We ran DFT-HSE06 on AgScPBr in No. 160 and found that its theoretical minimum direct band gap is 2.648 eV. When SiGeO$_{4}$ in No. 14 (under biaxial strain of +2.25% in the (001) plane, other dimensions fixed) is calculated with DFT-PBE, the electron effective mass m* is 0.30 m0. When Pb$_{4}$S$_{3}$Se in No. 65 (under biaxial strain of +3% in the (001) plane, other dimensions fixed) is calculated with DFT-HSE06, the theoretical minimum direct band gap is 1.104 eV. When Mg$_{5}$HgSTe$_{5}$ in No. 8 is calculated with DFT-PBEsol (remark: doubtful), the orientationally averaged effective hole mass (harmonic average) is 0.772 m0. We ran WC on Sn$_{3}$SeTe$_{2}$ in No. 164 (constrained to the Pb$_{3}$SeTe$_{2}$ lattice) and found that its theoretical energy gap is 0.0 eV. When Sr$_{2}$HfTiO$_{6}$ in No. 25 is calculated with SCAN, the electron effective mass m* is 1.33 m0. We ran DFT-PBE on HfMoN2 in P4/mmm (on the lattice of HfZrN2) and found that its DOS within ~0.2 eV of E$_{F}$ is 0.744 states/eV per atom and its avg. Fermi velocity v$_{F}$ is 4.276 10⁵ m/s. When CoPtAl2 in P4/mmm is calculated with LAK, the theoretical energy gap is 0.0 eV. We ran RPBE on Heusler Co$_{2}$VSi and found that its net magnetic moment μ is 0.7 μB/atom. Experimentally, NbO2 (I41/a) has a volume of 11.68 Å³/atom (diffraction). We ran PBE+D3(BJ) on NbO$_{2}$ in No. 164 and found that its volume per atom is 13 Å^3/atom. We ran PET-OMAD-S (machine-learned potential) on Ta$_{2}$Nb$_{3}$P$_{5}$ in No. 166 and found that its min. optical phonon freq. at Γ (imag. as negative) is -48.96 cm^-1. We ran PBE0@PBE on Ge$_{3}$Si$_{3}$N$_{8}$ in No. 6 (under uniaxial strain of -3% in the [001] direction) and found that its theoretical minimum direct band gap is 5.740 eV.